DFT results

With PET-OMat-S (machine-learned potential), we obtain for SrHfSb<sub>2</sub>S<sub>2</sub> (P4mm) (remark: without LO-TO splitting) a highest-frequency Γ mode without LO–TO splitting of 274 cm-1.
With PET-OMAD-S (machine-learned potential), we obtain for SrSiAs (R3) (remark: without LO-TO splitting) a highest-frequency Γ mode without LO–TO splitting of 393 cm-1.
With MACE-MPA-0 (machine-learned potential), we obtain for YTaS<sub>4</sub> (P-4m2) (remark: without LO-TO splitting) a highest-frequency Γ mode without LO–TO splitting of 314 cm-1.
With rev-vdW-DF2, we obtain for h-BN (4 GPa) (remark: without LO-TO splitting) a highest-frequency Γ mode without LO–TO splitting of 1368 cm-1. Measurements on BN (hexagonal layered (h-BN), P63/mmc) at ambient pressure find a highest zone-centre phonon of 1365 cm⁻¹ (powder, Raman spectroscopy).
Calculations on Zr<sub>2</sub>CN (P4/mmm) (uniaxially strained by -1.5% along [001]) with DFT-PBE (remark: without LO-TO splitting) yield a highest-frequency Γ mode without LO–TO splitting of 540 cm-1.
Calculations on YPt2InP (P4/nmm) with DFT-PBEsol (remark: without LO-TO splitting) yield a highest-frequency Γ mode without LO–TO splitting of 349 cm-1.
With DFT-PBE, we obtain for In<sub>4</sub>V<sub>2</sub>O<sub>7</sub> (P-3m1) (remark: without LO-TO splitting) a highest-frequency Γ mode without LO–TO splitting of 851 cm-1.
Calculations on ordered Hg<sub>0.25</sub>Zn<sub>0.75</sub>Se<sub>0.5</sub>Te<sub>0.5</sub> (Pmm2) (uniaxially strained by +1.5% along [100]) with Stillinger-Weber (force field) (remark: without LO-TO splitting) yield a highest-frequency Γ mode without LO–TO splitting of 305 cm-1.
With MACE-MPA-0 (machine-learned potential), we obtain for PtNiSi (F-43m) (at 10 GPa) (remark: without LO-TO splitting) a highest-frequency Γ mode without LO–TO splitting of 283 cm-1.
Calculations on 2H-Ge with GFN1-xTB (tight binding) (remark: without LO-TO splitting) yield a highest-frequency Γ mode without LO–TO splitting of 231 cm-1. In experiments on Ge (P63/mmc), the highest zone-centre phonon is 299 cm⁻¹ (4-layer polytype, powder, Raman).
With SevenNet-l3i5 (machine-learned potential), we obtain for SnMoO<sub>5</sub> (Amm2) (remark: without LO-TO splitting) a highest-frequency Γ mode without LO–TO splitting of 830 cm-1.
With PET-OMAD-S (machine-learned potential), we obtain for Ti2NbN3 (I4/mmm) (remark: without LO-TO splitting) a highest-frequency Γ mode without LO–TO splitting of 594 cm-1.
Calculations on CdSnO<sub>2</sub> (P4mm) (1 GPa) with r2SCAN+D3(BJ) (remark: without LO-TO splitting) yield a highest-frequency Γ mode without LO–TO splitting of 503 cm-1.
With DFT-PBEsol, we obtain for B2 RuSc (Pm-3m) (remark: without LO-TO splitting) a highest-frequency Γ mode without LO–TO splitting of 220 cm-1.
With DFT (LDA), we obtain for In<sub>2</sub>Hf<sub>2</sub>O<sub>7</sub> (C2/m) (remark: without LO-TO splitting) a highest-frequency Γ mode without LO–TO splitting of 932 cm-1.
Calculations on YBr (P-3m1) with r2SCAN+D3(BJ) (remark: without LO-TO splitting) yield a highest-frequency Γ mode without LO–TO splitting of 227 cm-1.